formula & space group & case & functional & remark & result & expt. \\
\hline
Ga₃P₂Sb & I4̄m2 & neutral Ga_P defect, 30-atom cell, μ_i = μ_i(pure element) & PET-OMat-S (machine-learned potential) & - & ΔE_f 1.68 eV & - \\
Na2PdC2 & P-3m1 & (11-20) surface, 8.9 Å film & PET-OMat-S+D3(BJ) (machine-learned potential) & - & surface energy σ 0.63 J/m² & - \\
zinc blende mercuric telluride & - & - & PET-MAD-S 1.6+D3(BJ) (machine-learned potential) & - & V/N 34.9 A^3/atom & volume = 33.50 Å³/atom (diffraction) \\
Al₄Ba & I4/mmm & neutral V_Al defect (4-fold site), 45 atoms per supercell & DFT-r2SCAN & - & average DOS within approximately ±0.4 eV of the Fermi level 0.261 states/eV per atom & - \\
Al₄As₂PSb & R3m & neutral Al_Sb defect, 32-atom cell, μ_i = μ_i(pure element) & DFT-PBEsol & doubtful & ΔE_f 1.68 eV & - \\
RuCoNiCu & I-4m2 & - & SevenNet-0 (machine-learned potential) & - & single-crystal elastic constant C44 57.33 GPa; Poisson's ratio ν_H in the Hill approximation 0.406; aggregate compressional wave velocity V_P 5.092 km s⁻¹; polycrystalline transverse sound velocity 2.027 km s⁻¹; Debye characteristic temperature from elastic data 299.8 K & - \\
KNa4Cl5 & C2/m & neutral Na interstitial, 30-atom cell & DFT-r2SCAN & - & largest displacement of a host atom 0.571 Å & - \\
BeBr2 & Ibam & neutral Br vacancy, 30-atom cell & HSE06@PBE & doubtful & calculated maximum bandgap in the neighbourhood of the Fermi energy 2.521 eV & - \\
Ga2Al2SbPAs2 & Fmm2 & neutral P vacancy, 32-atom cell, from the pure elements & DFT (LDA) & doubtful: it includes the strain energy of another functional's geometry & ΔE_f 3.56 eV & - \\
HfSSe & P21/m & sheet, 2 layers & DFT (LDA) & - & EA 5.34 eV & - \\
AlGaH₆ & Imma & Sn_Al defect, 1 in every 4 substituted & DFT-PBE & - & substitution energy 2.16 eV & - \\
tetragonal perovskite barium titanium oxide & - & - & DFT-PBEsol & - & one-third of the trace of the high-frequency dielectric tensor 6.208; mean long-wavelength refractive index 2.492 & electronic permittivity = 5.8 (from n squared), refractive index = 2.4 (average index) \\